Task: estimate the MS-B86bl result for Co₂AgNi₅ in P2, monoclinic.
Answer: computed bandgap energy 0.00 eV

Task: estimate the r2SCAN result for VNi in P4/mmm, tetragonal.
Answer: cell volume per atom 11.6 A^3/atom

Task: estimate the MACE-MPA-0 (machine-learned potential) result for YFeGa in P4/nmm, tetragonal.
Answer: ΔH_f -0.34 eV atom⁻¹

Q: What does WC give for TiSiC2 in P63mc (on the lattice of HfSiC2)?
A: The conduction-band effective mass is 0.80 m₀.

Q: What does r²SCAN+D3(BJ)-ATM give for C5H6N2O4 in P-1?
A: The computed bandgap energy is 3.58 eV.

Task: estimate the r2SCAN result for NiBiF₅ in C2/c, monoclinic (parallel spin configuration).
Answer: net spin moment 0.29 μB per atom

Measurements on Ag4HgGe2S7 (Cc) find a = 17.455, b = 6.809, c = 10.534 Å (on the paper's own axes) and a density of 5.321 g/cm³ (monoclinic, X-ray density).
Task: estimate the r2SCAN result for Ag4HgGe2S7 in Cc.
Answer: lattice parameter a 17.63 Å, cell parameter along the b axis 6.808 Å, c-axis length 10.58 Å, mass per unit volume 5.248 g/cm^3, mean nearest-neighbour distance 2.322 Å and ∠(a, c) of the conventional cell 92.78 deg

Task: estimate the PET-OMat-S (machine-learned potential) result for ScTiNi in P-62m, hexagonal.
Answer: elastic modulus C44 55.48 GPa, polycrystalline Poisson's ratio ν (Hill average) 0.371, aggregate compressional wave velocity V_P 5.351 km s⁻¹, v_t (polycrystal) 2.421 km s⁻¹ and θ_D from elastic constants 316.5 K

Q: What does PET-OMAD-S (machine-learned potential) give for TaVAl₆ in Cmmm, orthorhombic?
A: The Voigt–Reuss–Hill shear modulus is 90.43 GPa, the Hill Young's modulus E_H is 219.0 GPa, the ω_max(Γ) of the simulation cell is 399.3 cm-1, the configurational energy (P4/mmm ordering taken as zero) is -0.413 meV/atom, the polycrystalline Poisson's ratio ν (Hill average) is 0.211 and the aggregate compressional wave velocity V_P is 6.740 km s⁻¹.

Task: estimate the rev-vdW-DF2 result for IrSeF in P3m1, trigonal.
Answer: ΔH_f -0.71 eV atom⁻¹

Task: estimate the r2SCAN result for Sc₆Ru₄CuAu in I4/mmm, tetragonal (shear strain of +3% between the [100] and [001] directions).
Answer: mean nearest-neighbour distance 2.724 Å, shortest bond length from Cu to its first coordination sphere 2.846 Å and longest center-to-vertex distance in the Cu coordination polyhedron 3.253 Å

Task: estimate the LDA result for IrAl₈ in I4/mmm, tetragonal (at 10 gigapascals).
Answer: density of states within about 0.2 eV of the Fermi energy 0.415 states/eV per atom

Q: What does G0W0+BSE give for CCl₃F₃Ge in C2/m, monoclinic (uniaxially strained by +2% along [100])?
A: The binding energy E_bind of the lowest momentum-direct exciton is 2.914 eV, the photon energy of the first optically allowed exciton resonance is 6.218 eV and the refractive index at λ = 589 nm from the Bethe–Salpeter equation is 1.533.

Task: estimate the r2SCAN result for MoPt₂Al₄ in R-3m, rhombohedral.
Answer: mass per unit volume 9.041 g/cm^3, mean nearest-neighbour distance 2.543 Å, lattice parameter a 4.272 Å, c-axis length 20.71 Å and average distance from the Mo site to its 14 nearest neighbors 2.819 Å

Q: What does HSE06 give for LaPt₃B in P4mm, tetragonal?
A: The cell volume per atom is 16.6 A^3/atom.

Q: What does BEEF-vdW give for Cu₇Ag in Fm-3m, cubic (at the lattice parameters of Pd₇Ag) (remark: doubtful)?
A: The Voigt–Reuss–Hill shear modulus is 23.12 GPa, the Hill Young's modulus E_H is 56.08 GPa, the elastic modulus C44 is 31.18 GPa, the polycrystalline Poisson's ratio ν (Hill average) is 0.213, the aggregate compressional wave velocity V_P is 2.979 km s⁻¹ and the v_t (polycrystal) is 1.800 km s⁻¹.

Q: What does HSE12s give for Sr₃Ga in P4/mmm, tetragonal?
A: The K_0 is 17 GPa.

Q: What does DD-RSH-CAM give for AsFCl₂ in Cm, monoclinic?
A: The computed bandgap energy is 6.21 eV.

Q: What does PBEsol give for CoPtCu₂Al₄ in P4mm, tetragonal?
A: The net spin moment is 0.05 μB per atom.

Q: What does SCAN give for NaLaTa₂O₆ in Fm-3m, cubic?
A: The density of states within about 0.2 eV of the Fermi energy is 0.280 states/eV per atom.

Q: What does BLYP give for ZrW₂HfC₄ in C2/m, monoclinic?
A: The computed bandgap energy is 0.00 eV.

Q: What does SevenNet-l3i5 (machine-learned potential) give for ZrTiNi2Ge4 in P4mm?
A: The elastic modulus C44 is 60.22 GPa, the polycrystalline Poisson's ratio ν (Hill average) is 0.310, the aggregate compressional wave velocity V_P is 5.165 km s⁻¹, the v_t (polycrystal) is 2.712 km s⁻¹ and the θ_D from elastic constants is 364.2 K.

Q: What does HLE17 give for PbCd₃SeTe₃ in Pmm2, orthorhombic (remark: doubtful)?
A: The harmonic mean of the directional hole effective masses is 1.980 m₀.

Task: estimate the MACE-MPA-0 (machine-learned potential) result for Sc₃WHf₃N₈ in R-3m, rhombohedral.
Answer: Voigt–Reuss–Hill shear modulus 140.8 GPa, Hill Young's modulus E_H 345.6 GPa, elastic modulus C11 419.2 GPa, elastic modulus C12 125.1 GPa, elastic modulus C13 113.0 GPa and elastic modulus C33 365.7 GPa

Task: estimate the AM05 result for Cd6S2SeTe3 in Cm (+2% biaxial strain in the (001) plane).
Answer: cell volume per atom 31.0 A^3/atom

Task: estimate the WC result for Au₂Ag₆As in Immm, orthorhombic (remark: doubtful: it includes the strain energy of another functional's geometry).
Answer: ΔH_f 0.01 eV atom⁻¹

Task: estimate the MACE-MPA-0 (machine-learned potential) result for CrRuFeAl in F-43m, cubic.
Answer: K_0 184 GPa

Q: What does EAM (force field) give for PtTi in Pnma (remark: doubtful: it relaxed to a cell whose proportions differ from the given one's by over 8%)?
A: The energy relative to the P213 phase is -108.4 meV/atom.

Task: estimate the rSCAN result for MgPd₃Cu₂ in P-3m1, trigonal.
Answer: ΔH_f -0.39 eV atom⁻¹

Q: What does PBEsol+SOC give for LiMnAu₂ in Fm-3m, cubic (parallel spin configuration)?
A: The net spin moment is 1.07 μB per atom.

Task: estimate the PBEsol result for LuAg₇O₁₂ in Im-3, cubic.
Answer: cell volume per atom 11.7 A^3/atom

Task: estimate the PBEsol result for TiNbN₂ in R-3m, rhombohedral.
Answer: cell volume per atom 9.9 A^3/atom